Simulation summary

Pd in Fm-3m by r2SCAN meta-GGA → B0 186 GPa [experimental value: bulk modulus 189 GPa (fcc, 293 K, adiabatic)]
CsCl-type CuY by GGA-PBE → B0 70 GPa [experimental value: bulk modulus 70.1 GPa (single crystal, from measured single-crystal elastic constants)]
Nd2TiAlO6 in P4/mmm, #123 by MACE-MPA-0 (machine-learned potential) (remark: not the ground state) → B0 188 GPa
CaF2-type cobalt disilicide by PET-OMat-S (machine-learned potential) → B0 178 GPa [experimental value: CoSi2 (Fm-3m): bulk modulus 158 GPa (298 K, 660 Å film on Si(100), from fitted C11 and C12, Brillouin scattering)]
SnSi7C8 in P3m1 by GFN1-xTB (tight binding) → B0 201 GPa
TiMoC2 in P4/mmm, #123, at the lattice parameters of TiZrC2 by r2SCAN meta-GGA → B0 161 GPa
Cd2Ag3In3 in P-6m2, #187 by PET-MAD-S 1.6 (machine-learned potential) → B0 60 GPa
MgZnIn4O8 in F-43m, #216 by MACE-MPA-0+D3(BJ) (machine-learned potential) → B0 137 GPa
Al4Se3S in P3m1 by PBE+D3(BJ) → B0 31 GPa
CdSn3Te4 in Pm-3m, #221 by GGA-PBE → B0 42 GPa
TiTaNb2Co4 in Amm2, #38 by PET-OMat-S (machine-learned potential) → B0 189 GPa
wurtzite CdS in P63mc by PET-MAD-S 1.6 (machine-learned potential) → B0 61 GPa [experimental value: bulk modulus 62.7 GPa (wurtzite)]